DFT results

1. NiSnF6 (space group R-3, #148): PBEsol+U magnetic moment 0.25 μB/atom
2. TiAl3-type VPt3, biaxially strained by +3% in the (100) plane: BEEF-vdW magnetic moment 0.20 μB/atom [experiment: unstrained VPt3 (I4/mmm): saturation moment per atom = 0.025 μB (4.2 K, high-field magnetization to 150 kOe)]